Cs4Na3LiSe4 [I-42m, #121] | PET-OMAD-S+D3(BJ) (machine-learned potential) | formation energy -1.20 eV per atom
Cr2AlB [P6_3/mmc, #194], +1.6% uniaxial deformation along [11-20], cell otherwise fixed | r²SCAN | density of states within about 0.2 eV of the Fermi level 0.791 states/eV per atom | energy relative to the unstrained cell 2.717 meV/atom | uniaxial stress, positive in tension 4.895 GPa
Rb4BeAs2 [R-3m, #166], lattice parameters set to Cs4BeAs2 values | vdW-DF3-opt1 | calculated smallest direct gap 0.452 eV
CdHg2ZnTe2S2 [Amm2, #38] | GGA-PBEsol | formation energy -0.31 eV per atom
zincblende ZnTe, uniaxial strain ε = +2.4% along [001] | DD-RSH-CAM | calculated smallest direct gap 2.319 eV; vs lab value: unstrained ZnTe (sphalerite, F-43m): band gap 2.2 eV
CdZn3Se4 [R3m, #160] | optB88-vdW | calculated band gap 0.69 eV; vs lab value: CdZn3Se4 (alloy, F-43m): band gap 2.46 eV (film, 15 K, photoluminescence)
MgV2O6 [C2/m, #12], under biaxial strain of -1.6% in the (010) plane | r²SCAN | calculated band gap 3.03 eV
In2AlGaS2Te2 [Pm] | GGA-PBEsol | mean electronic relative permittivity 14.49 | long-wavelength refractive index (mean over directions) 3.806
FeAuF6 [R-3] | GGA-PBEsol | largest spin moment on one atom 3.477 μB
GeSiO4 [Cc, #9] | DD-r2SCANH | calculated smallest direct gap 9.416 eV
NbRuAl [Cmcm, #63] | GGA-PBEsol | bulk modulus 205 GPa
CdCuOS [P4/nmm, #129] | WC | density of states within about 0.2 eV of the Fermi level 0.309 states/eV per atom
WTiSe3Te [P3m1] | rVV10 | volume 23.2 Å³ per atom
Ag2PtF6 [R-3, #148] | r²SCAN | lattice constant a 6.053 Å | lattice constant c 12.07 Å | density 6.824 g/cm³ | mean distance to the nearest neighbour 2.057 Å | shortest distance from Ag to its first shell of neighbours 2.439 Å | longest distance from Ag to its first shell of neighbours 2.629 Å
TaNb5 [Cmmm, #65] | optB88-vdW | density of states within about 0.2 eV of the Fermi level 1.505 states/eV per atom
MgCd5Te6 [C222] | HSE | calculated band gap 1.78 eV
Ag5Al [P4/mmm, #123], at 1.5 GPa | r²SCAN | lowest optical phonon at the zone centre (negative if imaginary) 57.18 cm⁻¹
Rb4AlGa3Si2Ge2 [Imm2, #44], uniaxial strain ε = +1.6% along [001] | r2SCAN50 (remark: doubtful: the k-mesh, or the interpolation on it, may be too coarse) | calculated smallest direct gap 2.308 eV
Ba3SrGe2S8 [Pm, #6] | GGA-PBEsol | volume 26.2 Å³ per atom
HfZr2TiN2 [Amm2, #38] | optB88-vdW | calculated band gap 0.00 eV
zincblende MgTe, uniaxial strain ε = +1% along [110] | r²SCAN | lowest optical phonon at the zone centre (negative if imaginary) 236.2 cm⁻¹ | mean lattice thermal conductivity at 300 K 19.42 W/(m K) | mean lattice thermal conductivity at 300 K with a single isotope of each element 20.66 W/(m K)
GaAl2BN4 [I-4] | TM | formation energy -1.00 eV per atom
TiAuZnAl [Pmmm] | BLYP | volume 16.8 Å³ per atom
hexagonal MnCoGe | AM05 | density of states within about 0.2 eV of the Fermi level 0.841 states/eV per atom | spin polarisation near the Fermi level -31.25 % | largest spin moment on one atom 2.892 μB; vs lab value: ordered moment 2.4 μB (hexagonal Ni2In-type, for Mn, NMR)
Ga5N3O3 [Pmm2, #25] | r²SCAN | volume 12.3 Å³ per atom
NaAgGa2S4 [I-42m, #121] | GGA-PBEsol | bulk modulus 57 GPa
Zr2SeS [Imma, #74] | HSE | volume 19.1 Å³ per atom
KMnF2Cl2 [P4/mmm] | PET-OMat-S (machine-learned potential) | elastic constant C44 13.92 GPa | Poisson's ratio (Hill average) 0.288 | longitudinal speed of sound in a polycrystal 5.019 km/s | transverse speed of sound in a polycrystal 2.739 km/s | elastic Debye temperature 328.2 K
BaAgS2 [P4/mmm] | LDA | volume 24.3 Å³ per atom
SnB2TiO6 [R-3], +1.6% biaxial strain in the (11-20) plane | r²SCAN | volume 11.4 Å³ per atom
NiAl2 [Cmcm, #63] | PET-OMat-S (machine-learned potential) | volume 13.3 Å³ per atom
Mg2PbSe4 [I-42m] | r²SCAN | hole mass (harmonic mean over directions) 0.476 m_e